Computed values

orthorhombic Ni₃Cu (Imm2), (100)-oriented surface, 6.1 Å thick film by PBEsol => surface energy per unit area 2.53 J/m2
tetragonal Ti₂V₂GeSi (P4mm), tungsten atom occupying a vanadium lattice site, substitution level 1/8 by HSE06 => density of electronic states g(E) within roughly 0.4 eV on either side of the Fermi level 0.400 states/eV per atom
trigonal Ca₃PdGa₃Ge₂ (P31m), tin atom occupying a germanium lattice site, substitution level 1/6 by PBEsol => substitutional energy 0.33 eV
Ti2Rh2ZnCu (C2/m) by r²SCAN => average volume per atom 14.6 Å^3/atom
monoclinic LaBiO₂Se (P2₁/m) by SevenNet-l3i5 (machine-learned potential) => average volume per atom 21.5 Å^3/atom
cubic zirconium dodecaboride (Fm3̄m) by HSE06 => calculated band gap E_g 0.00 eV; vs measured: band gap 0 eV (a metal, no gap)
Bi2CuO4 (I4/mmm) by HSE06 => calculated band gap E_g 0.00 eV; vs measured: Bi2CuO4 (phase not stated): band gap 1.5 eV (photocathode material)
trigonal TlPtAsO₆ (P312) by SevenNet-l3i5 (machine-learned potential) => formation energy -0.83 eV atom⁻¹
tetragonal FeCoGa (I4mm), (100)-oriented surface, 7.1 Å thick film by r²SCAN => vacuum work function 3.86 eV
tetragonal Ir₂Rh₂Zn₂AlIn (P4̄2m) by r2SCAN+SOC => calculated band gap E_g 0.00 eV
monoclinic CaBiSbO₄ (C2/m) by PBEsol (remark: doubtful) => harmonic average of the effective mass of holes over crystal directions 2.859 m₀
1T-silicon ditelluride (P3̄m1) by LDA => density of electronic states g(E) within roughly 0.4 eV on either side of the Fermi level 0.461 states/eV per atom
tetragonal TiPtAu (I4mm) by r2SCAN+SOC (remark: doubtful: it includes the strain energy of another functional's geometry) => formation energy -0.78 eV atom⁻¹
YCu2Sb2S2O4 (I4/mmm), neutral Sb vacancy, 44-atom cell by r2SCAN+D3(BJ) => density of electronic states g(E) within roughly 0.4 eV on either side of the Fermi level 0.354 states/eV per atom
cubic Li₂AuGe (F4̄3m), neutral lithium-on-gold antisite defect, 32-atom simulation cell, with respect to the elemental phases by PBEsol => formation energy E_f 0.76 eV
tetragonal ZrTi₂Mn (P4/mmm), (110)-oriented surface, 6.4 Å thick film by PBEsol => density of electronic states g(E) within roughly 0.2 eV on either side of the Fermi level 1.334 states/eV per atom
trigonal Be₂HgZnTe₄ (P3m1), (112̄0)-oriented surface, 6.3 Å thick film by HISS => ionization potential 6.13 eV
tetragonal Ba₂TiNbO₆ (P4/mmm), neutral oxygen monovacancy (next to 1 Nb and 1 Ti), 30-atom simulation cell, with respect to the elemental phases by r²SCAN => formation energy E_f 6.70 eV
monoclinic TaW₃S₅Se₃ (Cm), neutral sulfur-on-selenium antisite defect (site 1 of 3), simulation box of 24 atoms by HSE06+D3(BJ) => density of electronic states g(E) within roughly 0.4 eV on either side of the Fermi level 0.182 states/eV per atom
Nb5In (P4/mmm), (110) surface, 7.2 Å film by r2SCAN+rVV10 => density of electronic states g(E) within roughly 0.2 eV on either side of the Fermi level 1.323 states/eV per atom
CrNi9Cu2 (P4/mmm) by PBEsol => density of electronic states g(E) within roughly 0.4 eV on either side of the Fermi level 1.380 states/eV per atom, spin polarization near the Fermi level -17.91 %, maximum local spin moment 0.968 μ_B
monoclinic AgAu₃Sn (C2/c), (110)-oriented surface, 9.1 Å thick film by optB88-vdW => calculated band gap E_g 0.00 eV
Zr7TiCo2Ag6 (I4mm) by PBEsol => magnetic moment 0.09 Bohr magnetons per atom
cubic ZrIrCoZn (F4̄3m), (110)-oriented surface, 4.3 Å thick film by MS-PBEl => vacuum work function 3.85 eV